Calculated properties

PET-MAD-S 1.6 (machine-learned potential) predicts that In substituting for Pb in Ta6SnPb (Pm-3) (1 in 4) has a substitution energy of -0.63 eV.
PET-OMAD-S (machine-learned potential) predicts that Ge2STe (Cm) has a volume of 23.1 Å³ per atom.
HSE06 gives InGaAlAs3 (P3m1) a calculated band gap of 1.03 eV.
LDA predicts that RbAlHf2SO5 (Pmmm) (remark: doubtful: the cell and its end members may not have kept one structure) has an energy of mixing from RbAlHf2O6 and RbAlHf2S6 in the P4/mmm structure of 151.2 meV/atom.
MACE-MPA-0 (machine-learned potential) predicts that Si$_{3}$HfO$_{8}$ (Pmmm, #47) has a formation energy of -2.85 eV per atom.
LDA gives ordered Mg$_{0.25}$Zn$_{0.75}$O (010) (Amm2, #38) (7.7 Å film) (remark: doubtful: the cell's symmetry or starting geometry may have kept it from a lower structure) an electron affinity of 6.20 eV.
LDA gives neutral H at an interstitial site in CaCuF$_{4}$ (I4/mcm, #140) (24-atom cell) a net spin moment of the cell of 3 μB and a largest spin moment on one atom of 0.602 μB.
PBEsol predicts that lithium metaaluminate (P4$_{1}$2$_{1}$2, #92) has a lattice constant a of 5.176 Å, a lattice constant c of 6.264 Å, a density of 2.609 g/cm³, a mean distance to the nearest neighbour of 1.808 Å and a shortest distance between two atoms of 1.764 Å. When LiAlO2 (P41212) is measured, a = 5.169, c = 6.268 Å (γ, tetragonal) and the density is 2.55 g/cm³ (γ).
PBE+D3(BJ) predicts that a sheet of 1T-TaS2 (P-3m1) (2 layers) has a work function of 5.12 eV. In experiments on TaS2 (P-3m1), the work function is 5.2 eV.
r²SCAN+D3(BJ) gives an isolated sheet of WMoSe$_{3}$Te (C2/m, #12) (2 layers) an ionization potential of 4.72 eV.
EAM (force field) predicts that CuZr$_{2}$ (110) (I4/mmm, #139) (6.8 Å film) has a surface energy of 1.27 J/m².
LDA gives substitutional P in trigonal tellurium (1 in 27) (remark: doubtful: it includes the strain energy of another functional's geometry) a substitution energy of 0.40 eV.
PBEsol predicts that PdNiSi$_{2}$ (110) (P4mm, #99) (6.8 Å film) has a work function of 4.86 eV.
PET-MAD-S 1.6 (machine-learned potential) predicts that Bi substituting for Pb in PbGeSTe (R3m) (1 in 7) has a substitution energy of 0.98 eV.
PBEsol gives ditantalum silicide (101) (I4/mcm, #140) (9.7 Å film) a work function of 4.07 eV.
PBE gives Sc$_{3}$In$_{2}$Ga$_{3}$ (P$\bar{6}$m2, #187) (remark: doubtful: it includes the strain energy of another functional's geometry) a formation energy of -0.28 eV per atom.
PET-OMat-S (machine-learned potential) predicts that titanium(II) selenide (100) (Pnma, #62) (9.6 Å film) has a surface energy of 1.12 J/m².
PBEsol gives Ti-site Zr in TiMo (Pm$\bar{3}$m, #221) (1 in 16) a density of states within about 0.4 eV of the Fermi level of 1.447 states/eV per atom.
HSE06@PBE gives a sheet of HfSn3S8 (P-3m1) (3 layers) a calculated smallest direct gap of 1.845 eV.
SCAN predicts that Cs$_{3}$Bi$_{2}$AsF$_{18}$ (P$\bar{3}$, #147) (remark: doubtful: it includes the strain energy of another functional's geometry) has an energy of mixing from CsAsF6 and CsBiF6 in the R-3 structure of 2.349 meV/atom.
PBE predicts that a neutral vacancy in indium metal (R$\bar{3}$m, #166) (27-atom cell) (remark: doubtful) has a density of states within about 0.4 eV of the Fermi level of 0.514 states/eV per atom.
PBEsol predicts that YRh$_{2}$Ge$_{2}$ (100) (I4/mmm, #139) (4.1 Å film) has a work function of 4.43 eV.
PBE gives VGeSi (110) (F222, #22) (4.1 Å film) a density of states within about 0.2 eV of the Fermi level of 0.647 states/eV per atom.
PBE gives CdNiS2 (P3m1) a lattice constant a of 3.878 Å and a lattice constant c of 6.416 Å.